First-principles data

We ran r²SCAN+rVV10 on BaMn2O3 in Immm and found that its formation energy is -2.30 eV/atom.
When tetragonal U₅N₄Te₃ in P4/mmm is calculated with DFT (PBE), the density is 11.03 g/cm³, the energy above competing phases is 26 meV/atom, the cohesive energy is 6.14 eV/atom and the states at Fermi level is 1.54 per eV per atom.
We ran DFT (r2SCAN) on Mo3S4 in P-1 and found that its largest atomic moment is 0.29 μB, its magnetisation is 0.00 T, its size of the spin polarisation at Fermi level is 0.0 % and its lead of parallel spins over the best other order is -2 meV per magnetic atom.
When monoclinic Sr(OH)₂ (strontium dihydroxide) in Cm is calculated with r²SCAN+rVV10, the theoretical least direct gap is 4.13 eV.
When monoclinic La₂Ni₂I in C2/m is calculated with DFT (r2SCAN), the density is 6.55 g/cm³, the energy above competing phases is 77 meV/atom, the cohesive energy is 4.38 eV/atom and the states at Fermi level is 0.68 per eV per atom.
When monoclinic ZrMoI₂Br₄ in C2/m is calculated with r²SCAN+U+rVV10, the largest atomic moment is 1.68 μB, the magnetisation is 0.09 T and the lead of parallel spins over the best other order is 2 meV per magnetic atom.
When SrI2 in P-3m1 is calculated with an optimally tuned hybrid with spin-orbit coupling, the theoretical band gap is 5.82 eV.
When monoclinic CuMoF₈ in P2₁ is calculated with r²SCAN+U, the magnetic moment is 0.00 μB/atom.
When tetragonal CrSeBr (chromium selenide bromide) in I4₁md is calculated with DFT (PBE), the volume is 24.0 Å³/atom.
We ran DFT (r2SCAN) on monoclinic K₄LiIO₆ in C2/m (remark: the crystal is unstable) and found that its energy to give off O2 is 1.63 eV per molecule.
When orthorhombic LaHfO₂N (lanthanum hafnium oxynitride) in Ima2 is calculated with an optimally tuned hybrid (PBE-based, with a spin-orbit correction), the theoretical excess of the least direct gap over the band gap, by the optimally tuned hybrid is 0.05 eV.
When LiSrNiF6 in Cc is calculated with r²SCAN+U, the volume is 13.0 Å³/atom.
We ran DFT (r2SCAN) on monoclinic KAgF₅ in P2₁ and found that its magnetic moment is 0.00 μB/atom.
When tetragonal Sr₂CoH₅ in P4/nmm is calculated with DFT (PBE), the volume is 13.0 Å³/atom.
When CaLaV2O6 in R32 is calculated with DFT (r2SCAN) (remark: the magnetic order is undecided), the largest atomic moment is 1.07 μB, the magnetisation is 0.00 T, the size of the spin polarisation at Fermi level is 0.0 % and the lead of parallel spins over the best other order is -3 meV per magnetic atom.
When tetragonal KCaCo₄As₄ in P4/mmm is calculated with DFT (r2SCAN), the bulk modulus is 54 GPa.
We ran DFT (r2SCAN) on Lu3Pt4Ge4 in Immm and found that its theoretical band gap is 0.00 eV.
We ran r²SCAN+U, with Eu²⁺ and U = 5 eV on Eu3(BO3)2 in C2/m and found that its position of the lowest empty 4f level by r2SCAN+U is 12.3 eV and its position of the highest filled 4f level by r2SCAN+U is 2.2 eV.
We ran r²SCAN+U on orthorhombic K₂CoO₃ in Cmcm and found that its bulk modulus is 61 GPa.
When monoclinic KB₃O₅ (potassium triborate) in Cc is calculated with DFT (PBE), the density is 1.95 g/cm³ and the cohesive energy is 6.32 eV/atom.
When Tl2AuNbO4 in Amm2 is calculated with DD-r²SCANH with spin-orbit coupling, the excess of the least direct gap over the band gap by DD-r2SCANH is 0.01 eV.
As measured, Fe3Pt (Pm-3m) has an ordered moment of 2.7 μB (ordered fcc, for Fe) and a saturation moment per atom of 2.15 μB. When L12 Fe₃Pt in Pm-3m is calculated with DFT (PBE), the largest atomic moment is 2.75 μB, the magnetisation is 1.89 T, the size of the spin polarisation at Fermi level is 65 % and the lead of parallel spins over the best other order is 39 meV per magnetic atom.
We ran DFT (r2SCAN) on hexagonal K₃NaOs₂O₉ in P6₃/mmc and found that its formation energy is -1.54 eV/atom.
When tetragonal Cs₇Fe₂F₁₁ in I4/mmm is calculated with r²SCAN+U, the theoretical band gap is 3.09 eV.